[DFT (PBE)] GdPtHgMg (F-43m), at 4.5 GPa: magnetic moment = 1.78 Bohr magnetons per atom
[DFT (PBEsol)] ordered InP0.5As0.5 (P-4m2, #115): cell volume per atom = 26.8 Å³ per atom
[DFT (PBE)] NaAgClBr (R3m, #160), +2% equibiaxial strain in (0001) (remark: without LO-TO splitting): highest Γ-point phonon frequency = 149 cm⁻¹
[revPBE] YTaO4 (yttrium tantalate) (P2_1, #4), +2% equibiaxial strain in (001): CBM effective mass = 1.30 mₑ
[optB88-vdW] NbWTe4 (P-6m2), +2% biaxial strain in the (0001) plane: electronic DOS in a window of about ±0.2 eV centered on the Fermi energy = 0.548 states/eV per atom
[DFT (PBE)] MgSiO3 (magnesium metasilicate) (C2/m, #12), at a pressure of 6 GPa: cell volume per atom = 9.9 Å³ per atom [measured: MgSiO3 (Pbca) at ambient pressure: volume = 10.42 Å³/atom (diffraction)]
[WC] CuGaSi (P4/nmm), -4.5% biaxial strain in the (001) plane: electronic DOS in a window of about ±0.2 eV centered on the Fermi energy = 0.302 states/eV per atom
[GFN1-xTB (tight binding)] Ga3Al3P5As (Pmm2, #25): lowest zone-center optical phonon frequency (negative if imaginary) = 59.57 cm⁻¹
[PET-OMat-S (machine-learned potential)] Co6PtNi (P-6m2, #187): bulk elastic modulus = 154 GPa
[DFT (PBE)] ordered Ga0.5Al1.5O3 (R3, #146), +1.6% equibiaxial strain in (0001): CBM effective mass = 0.35 mₑ
[PBE+U] GdAgSi2 (C2/m, #12): maximum atom-resolved spin moment = 6.930 μB
[DFT (PBE)] LaH2Cl (P6/mmm, #191) (remark: doubtful): reciprocal of the direction-averaged inverse hole effective mass = 0.383 mₑ
[DFT (r2SCAN)] ordered GeSe0.5Te0.5 (P4/mmm, #123), at a pressure of 1 GPa: lowest zone-center optical phonon frequency (negative if imaginary) = -122.3 cm⁻¹
[hybrid DFT (HSE06)] cubic scandium nitride (remark: doubtful: the step to a band edge, which was taken from another method's bands, may not hold here): calculated band gap = 0.94 eV [measured: band gap = 0.9 eV]
[DFT (r2SCAN)] Sc5InN6 (P-3m1, #164): Debye temperature from elastic constants = 786.2 K
[MACE-MPA-0 (machine-learned potential)] ordered CdS0.5Se0.5 (P3m1, #156): bulk elastic modulus = 44 GPa